DFT results

With MACE-MPA-0 (machine-learned potential), we obtain for Cd$_{2}$GeSe$_{4}$ (I$\bar{4}$) a Debye temperature from elastic wave velocities of 182.3 K.

With DFT (r2SCAN), we obtain for Sr$_{2}$CoO$_{3}$Cl (P4/nmm) (non-spin-polarized) an a of 3.822 Å, a lattice parameter c of 14.47 Å, a crystallographic density D$_{x}$ of 4.992 g/cm3 and a nearest-neighbor distance averaged over all atoms of 2.209 Å. Experimentally, Sr2CoO3Cl (P4/nmm) has a = 3.875, c = 14.188 Å (diffraction).